MgGa2GeN4 in I-42m | HSE06 | a: 4.572 Å | unit cell dimension c: 8.809 Å | crystallographic density Dx: 5.274 g/cc | mean nearest-neighbour distance: 1.910 Å | min. Mg–1NN distance: 2.060 Å | d_max from Mg to its first coordination shell: 2.060 Å
orthorhombic Ba4SSe3 in Pmmm | WC (remark: doubtful) | conduction-band effective mass: 0.38 m_0
monoclinic GaSn2 in C2/m | LDA (remark: without LO-TO splitting) | ω_max(Γ): 134 cm^-1
triclinic SrCuAgSiSSe3 in P1 | r2SCAN | calculated minimum direct band gap: 1.209 eV
Be4SO3 in Amm2, -1% biaxial strain in the (001) plane | r2SCAN | energy relative to the unstrained structure: 1.917 meV atom⁻¹ | average in-plane stress (tensile positive): -3.522 GPa
orthorhombic InAlAsBi in P222_1 | PBEsol | shear modulus (VRH average): 22.75 GPa | E_VRH: 59.07 GPa | Poisson's ratio (Hill): 0.298 | speed of sound (longitudinal, polycrystalline): 3.650 km/s | isotropic aggregate VS: 1.958 km/s | Debye temperature from elastic constants: 210.0 K
orthorhombic Sc2ZrN3 in Immm | PBEsol | mean density of states in a window of roughly ±0.2 eV centred on EF: 0.186 states/eV per atom | shear modulus (VRH average): 175.8 GPa | E_VRH: 421.5 GPa | Poisson's ratio (Hill): 0.199 | speed of sound (longitudinal, polycrystalline): 9.264 km/s | isotropic aggregate VS: 5.679 km/s
monoclinic La4Ge2Br3Cl in Cm | TM (remark: doubtful: it includes the strain energy of another functional's geometry) | E_f: -1.69 eV atom⁻¹
orthorhombic CaGa2SiP2N2 in Fmm2 | OFR2 | E_f: -0.57 eV atom⁻¹
tetragonal BaNiSn3 in I4mm | r2SCAN | mean density of states in a window of roughly ±0.2 eV centred on EF: 0.357 states/eV per atom
orthorhombic BAlAs2 in Pmm2, -1.5% biaxial strain in the (001) plane | r2SCAN | lowest q = 0 optical phonon frequency ν_opt (minus sign if imaginary): 74.50 cm^-1
tetragonal ScPtPd2 in P4/mmm, at 15 GPa | mBEEF | mean density of states in a window of roughly ±0.2 eV centred on EF: 0.680 states/eV per atom | average vF: 3.912 10⁵ m/s
hexagonal TiWCAs in P-6m2 | HSE06 | mean density of states in a window of roughly ±0.2 eV centred on EF: 0.312 states/eV per atom
SnZn4Te2Se3 in Cm | HSE06 (remark: doubtful: it includes the strain energy of another functional's geometry) | E_f: -0.60 eV atom⁻¹
orthorhombic CaMg2CdO4 in Cmmm, +3% biaxial strain in the (001) plane, other dimensions held | r2SCAN | direction-averaged optical dielectric constant: 3.765 | long-wavelength refractive index n∞ averaged over polarisation directions: 1.940
cubic ScTiCo4 in F-43m | r2SCAN | lowest q = 0 optical phonon frequency ν_opt (minus sign if imaginary): 114.3 cm^-1
PtAg in R-3m, on the lattice of PtPd | PBEsol+SOC | calculated VBM–CBM gap: 0.00 eV
hcp gold, +1% uniaxial strain along [11-20], other dimensions held | HSE12s | calculated VBM–CBM gap: 0.00 eV [experiment: unstrained Au (Fm-3m): band gap = 0 eV (a metal, no gap)]
tetragonal SrGaInS4 in P4/nbm | r²SCAN+rVV10 | E_f: -1.33 eV atom⁻¹
Ba4N2HBr in R-3m, +1.5% biaxial strain in the (0001) plane, other dimensions held | PBEsol | lowest q = 0 optical phonon frequency ν_opt (minus sign if imaginary): 20.36 cm^-1
tetragonal NaBVO4 in I-4 | MACE-MPA-0 (machine-learned potential) | shear modulus (VRH average): 19.99 GPa | E_VRH: 53.36 GPa | elastic tensor component C11: 96.84 GPa | elastic tensor component C12: 26.37 GPa | elastic tensor component C13: 39.95 GPa | elastic tensor component C33: 79.28 GPa
tetragonal beryllium selenide in P4/nmm, -0.5% uniaxial strain along [100] | HSE06+D3 | unit cell dimension c: 5.763 Å | crystallographic density Dx: 3.928 g/cc | mean nearest-neighbour distance: 2.238 Å | min. Be–1NN distance: 2.238 Å | d_max from Be to its first coordination shell: 2.243 Å | mean transverse strain ε_trans: 0.086 % [experiment: unstrained BeSe (sphalerite, F-43m): density = 4.315 g/cm³]
orthorhombic CdZn4Se4Te in Imm2, at 1 GPa | r2SCAN | V/N: 24.6 A^3/atom
orthorhombic Sn3Si6C in Imm2, at 4 GPa | HSE06 | calculated VBM–CBM gap: 0.00 eV
rhombohedral TaZrMoP3 in R3 | PBEsol (remark: without LO-TO splitting) | ω_max(Γ): 400 cm^-1
rhombohedral MgSiS3 in R-3 | r²SCAN+D3(BJ)-ATM | conduction-band effective mass: 0.51 m_0
trigonal Pd2RhIn3 in P-3m1 | SevenNet-0 (machine-learned potential) | bulk modulus K: 131 GPa
Mo2RhAl in Pmmm | LDA (remark: doubtful: it includes the strain energy of another functional's geometry) | E_f: -0.24 eV atom⁻¹
rhombohedral rubidium dibromoiodide in R-3m | HSEsol | lowest q = 0 optical phonon frequency ν_opt (minus sign if imaginary): 27.94 cm^-1
orthorhombic SrInCuS3 in Cmcm | HSE06 | calculated minimum direct band gap: 1.609 eV
CaLiSb in I4/mmm | r2SCAN | crystallographic density Dx: 3.541 g/cc | mean nearest-neighbour distance: 3.069 Å | a: 4.418 Å | unit cell dimension c: 16.21 Å | avg. NN distance at the Sb site (9 neighbors): 3.126 Å
HfSiO4 in I41/amd, -3% uniaxial strain along [110] | r2SCAN | energy relative to the unstrained structure: 5.241 meV atom⁻¹ | stress along the uniaxial loading direction (positive for tension): -5.123 GPa